hexagonal Mn3Ge (P63/mmc, #194) by r2SCANh => Mn spin moment 4.16 Bohr magnetons; vs measured: ordered moment 2.2 μB (for Mn, give or take 0.1, at 10 K, by polarised neutron diffraction, on a single crystal)
MnBaF4 (Cmc21, #36) by MS2 => Mn spin moment 4.14 Bohr magnetons; vs measured: ordered moment 4.8 μB (for Mn, neutron diffraction)
MnBr2 (P-3m1, #164) by rev-vdW-DF2 => Mn spin moment 4.37 Bohr magnetons; vs measured: ordered moment 5 μB (trigonal, for Mn, 1.35 K)
hetaerolite (Mn2ZnO4) by RPBE => Mn spin moment 3.15 Bohr magnetons
Heusler-type Mn3Si by AM05 => Mn spin moment 1.90 Bohr magnetons; vs measured: ordered moment 1.7 μB (DO3, for Mn, B site, neutron diffraction)
ilmenite-type TiMnO3 by optB86b-vdW => Mn spin moment 3.88 Bohr magnetons; vs measured: ordered moment 4.55 μB (I, for Mn, neutron diffraction)
MnIrSn (F-43m) by HSE06 => Mn spin moment 4.20 Bohr magnetons
CuAl2-type Mn2B by revTPSS => Mn spin moment 1.55 Bohr magnetons, B spin moment 0.00 Bohr magnetons
NiAs-type MnAs by AM05 => Mn spin moment 2.32 Bohr magnetons, As spin moment 0.07 Bohr magnetons; vs measured: ordered moment 3.4 μB (NiAs type, for Mn), ordered moment 0.23 μB (NiAs type, for As, induced, antiparallel to Mn moment, neutron diffraction)
C14 Mn2Sc (P63/mmc, #194) by PBE => Mn spin moment 1.63 Bohr magnetons
Heusler Mn2VGa (Fm-3m) by r2SCAN => Mn spin moment 3.39 Bohr magnetons, V spin moment 2.03 Bohr magnetons; vs measured: ordered moment 1.28 μB (for Mn, with roughly 8% anti-site disorder, at 6 K, by neutron diffraction), ordered moment 0.7 μB (for V, with roughly 8% anti-site disorder, at 6 K, by neutron diffraction)
MnNaF3 (Pnma, #62) by vdW-DF3-opt2 => Mn spin moment 4.12 Bohr magnetons
pyrite-type MnSe2 (Pa-3, #205) by r2SCAN+rVV10 => Mn spin moment 4.31 Bohr magnetons; vs measured: ordered moment 5 μB (pyrite, for Mn)
rutile-type MnF2 by rVV10 => Mn spin moment 4.12 Bohr magnetons; vs measured: ordered moment 5 μB (rutile, for Mn)
Heusler AlVMn2 (Fm-3m, #225) by BLYP => Mn spin moment 1.39 Bohr magnetons, V spin moment 0.76 Bohr magnetons; vs measured: ordered moment 1.5 μB (L21, for Mn, 298 K, neutron powder diffraction), ordered moment 0.9 μB (for V, by neutron diffraction)
MnPSe3 (R-3, #148) by r2SCAN+D3 (remark: D3 may have made this false) => Mn spin moment 4.38 Bohr magnetons; vs measured: ordered moment 3.6 μB (for Mn, 1.5 K, neutron powder diffraction)